DFT results

(110) Pt2Mo-type Ni2Mo surface / RPBE / RPBE adsorption energy of H -0.56 eV / RPBE adsorption energy of S -2.124 eV / hydrogen adsorption energy minus sulfur adsorption energy calculated with the RPBE functional 1.57 eV
monoclinic MnLiO2 / r²SCAN / B_0 112 GPa
(100) Sc5Ge2Te2 surface [No. 64] / RPBE / RPBE adsorption energy of O -2.55 eV
La3Au8Al3 [C2/m] / r²SCAN / calculated energy band gap 0.00 eV
SmCo4Sn6 [I-42m], (100) surface / r2SCAN+rVV10 / work function 4.21 eV
CsCl-type MgDy / r²SCAN / mean atomic volume 27.2 Å³/atom; vs experiment: volume = 27.13 Å³/atom (diffraction)
(102) defect chalcopyrite Ga2ZnSe4 surface [No. 82] / r2SCAN+rVV10 / γ_surf 0.67 J m⁻²
Cu20NbO40As7 [No. 1] / r2SCAN+U / net spin moment 0.00 μB per atom